{"formula": "hexagonal Ge3As4", "sg": "P63/m, hexagonal", "xc": "PBE", "remark": "without LO-TO splitting", "highest zone-center phonon [cm⁻¹]": 260}
{"formula": "orthorhombic SnGeSi2Se8", "sg": "Imm2, orthorhombic", "xc": "PBE", "volume [Å³ per atom]": 25}
{"formula": "trigonal MgZn3O4", "sg": "P3m1, trigonal", "case": "uniaxial [0001] strain of +1%", "xc": "PBE+D4", "calculated smallest direct gap [eV]": 1.134, "experiment": "MgZn3O4 (alloy, P63mc): band gap 3.83 eV (film, optical absorption)"}
{"formula": "InAlP2", "sg": "P-4m2", "case": "-0.8% biaxial strain in the (001) plane", "xc": "HSE06@PBE", "calculated band gap [eV]": 2.2, "experiment": "Al0.5In0.5P (alloy, F-43m): smallest direct gap 2.61 eV (film, 6e+17 carriers per cm³, p-type cladding layer in laser structure, photoreflectance)"}
{"formula": "SrTiO3", "sg": "Amm2", "xc": "PBE+rVV10L", "calculated band gap [eV]": 1.9, "experiment": "SrTiO3 (perovskite, Pm-3m): band gap 3.27 eV"}
{"formula": "monoclinic Sn3GeO8", "sg": "C2/m, monoclinic", "xc": "PBEsol", "shortest distance from Ge to its first shell of neighbours [Å]": 1.919, "longest distance from Ge to its first shell of neighbours [Å]": 1.943}
{"formula": "monoclinic MnFeNi2", "sg": "C2/m, monoclinic", "xc": "MACE-MPA-0 (machine-learned potential)", "remark": "not the ground state", "lowest optical phonon at the zone centre (negative if imaginary) [cm⁻¹]": 111.3}
{"formula": "monoclinic HfNbV2O8", "sg": "P2, monoclinic", "case": "spin-paired calculation", "xc": "r2SCAN", "remark": "doubtful: it includes the strain energy of another functional's geometry", "energy relative to the ferromagnetic start [meV per V atom]": 657.9}
{"formula": "tetragonal La5Co4HgGa15", "sg": "I4mm, tetragonal", "xc": "PBE", "lattice constant a [Å]": 4.340, "lattice constant c [Å]": 52.52}
{"formula": "trigonal PtNiAl3", "sg": "P3m1, trigonal", "xc": "SevenNet-0 (machine-learned potential)", "bulk modulus [GPa]": 137}
{"formula": "Ge3Sn", "sg": "P-4m2", "xc": "rSCAN", "volume [Å³ per atom]": 26}
{"formula": "monoclinic SnGePb3", "sg": "Cm, monoclinic", "xc": "PBE", "calculated band gap [eV]": 0.0}
{"formula": "trigonal Mo2Cu", "sg": "P-3m1, trigonal", "case": "keeping the Co2Cu lattice", "xc": "PW91", "calculated band gap [eV]": 0.0}
{"formula": "Ta5WN3", "sg": "Cm", "xc": "r2SCAN", "formation energy [eV per atom]": -0.9}
{"formula": "orthorhombic Pb2C", "sg": "Imma, orthorhombic", "xc": "PBEsol", "density [g/cm³]": 9.851, "mean distance to the nearest neighbour [Å]": 2.235, "lattice constant a [Å]": 2.836, "lattice constant b [Å]": 13.47, "lattice constant c [Å]": 7.525, "mean distance from the Pb site to its first shell of neighbours [Å]": 2.603}
{"formula": "monoclinic Mo4S5Te3", "sg": "Pm, monoclinic", "case": "uniaxial [010] strain of +3%", "xc": "PBE+D3(BJ)", "lattice constant a [Å]": 5.616, "lattice constant b [Å]": 3.371, "lattice constant c [Å]": 12.76, "density [g/cm³]": 6.373, "mean distance to the nearest neighbour [Å]": 2.475, "shortest distance from Te to its first shell of neighbours [Å]": 2.682}
{"formula": "tetragonal Na3HI2", "sg": "P4/mmm, tetragonal", "xc": "LDA", "hole mass (harmonic mean over directions) [m_e]": 1.265}
{"formula": "AuCu3-type YIn3", "xc": "r2SCAN", "longitudinal speed of sound in a polycrystal [km/s]": 3.663, "transverse speed of sound in a polycrystal [km/s]": 1.964, "elastic Debye temperature [K]": 224.4}
{"formula": "hexagonal TaN", "sg": "P63mc, hexagonal", "xc": "optB86b-vdW", "volume [Å³ per atom]": 13, "experiment": "TaN (P6/mmm): volume 11.28 Å³/atom (diffraction)"}
{"formula": "orthorhombic Mo2S3Te", "sg": "Imm2, orthorhombic", "case": "uniaxial [100] strain of +0.8%", "xc": "LDA", "calculated band gap [eV]": 0.4}
{"formula": "InGaNAs", "sg": "R3m", "xc": "LDA", "density of states within about 0.2 eV of the Fermi level [states/eV per atom]": 0.318, "shear modulus (Hill average) [GPa]": 22.57, "Young's modulus (Hill average) [GPa]": 61.70, "elastic constant C11 [GPa]": 93.91, "elastic constant C12 [GPa]": 49.30, "elastic constant C13 [GPa]": 71.75}
{"formula": "rhombohedral InAl2GaO6", "sg": "R3, rhombohedral", "xc": "r2SCAN", "lowest optical phonon at the zone centre (negative if imaginary) [cm⁻¹]": 171.1}
{"formula": "rhombohedral Ca3ScFeO6", "sg": "R-3c, rhombohedral", "xc": "PBE+U", "formation energy [eV per atom]": -3.1}
{"formula": "rhombohedral NaBiTiSnO6", "sg": "R3, rhombohedral", "xc": "PBEsol", "lattice constant a [Å]": 5.526, "lattice constant c [Å]": 13.88, "density [g/cm³]": 6.712, "mean distance to the nearest neighbour [Å]": 2.055, "shortest distance from Sn to its first shell of neighbours [Å]": 2.029, "longest distance from Sn to its first shell of neighbours [Å]": 2.112}
{"formula": "rhombohedral MoCoAl10", "sg": "R-3, rhombohedral", "xc": "PBEsol", "density of states within about 0.4 eV of the Fermi level [states/eV per atom]": 0.470}
{"formula": "chalcopyrite AgGaSe2", "sg": "I-42d", "case": "-1.6% uniaxial strain along [100]", "xc": "PBE+D3(BJ)", "calculated band gap [eV]": 0.3, "experiment": "unstrained AgGaSe2 (I-42d): band gap 1.83 eV"}
{"formula": "MgCNi3", "sg": "Pm-3m", "case": "-0.8% uniaxial strain along [001]", "xc": "MACE-MPA-0 (machine-learned potential)", "energy relative to the unstrained cell [meV/atom]": 0.600, "uniaxial stress, positive in tension [GPa]": -2.186}
{"formula": "PdSi4", "sg": "Ccce", "xc": "PBE", "density of states within about 0.4 eV of the Fermi level [states/eV per atom]": 0.227}
{"formula": "trigonal InAu2Sb3", "sg": "P3m1, trigonal", "xc": "r2SCAN", "density [g/cm³]": 8.095, "mean distance to the nearest neighbour [Å]": 2.722, "lattice constant a [Å]": 4.538, "lattice constant c [Å]": 20.11, "mean distance from the Au site to its 4 nearest neighbours [Å]": 2.733}
{"formula": "cassiterite (SnO2)", "xc": "PET-OMAD-S (machine-learned potential)", "volume [Å³ per atom]": 12, "experiment": "volume 11.92 Å³/atom (diffraction)"}
{"formula": "CoO2", "case": "two-dimensional crystal, uniaxial ΔL/L_0 = +0.8% along the in-plane direction orthogonal to a shortest lattice vector", "xc": "WC", "density of states within about 0.2 eV of the Fermi level [states/eV per atom]": 0.670, "spin polarisation near the Fermi level [%]": -87.09, "largest spin moment on one atom [μB]": 0.746}
{"formula": "InP", "case": "+2.4% equibiaxial strain in (110)", "xc": "LDA", "calculated smallest direct gap [eV]": 0.232, "experiment": "unstrained InP (sphalerite, F-43m): band gap 1.35 eV (at Γ)"}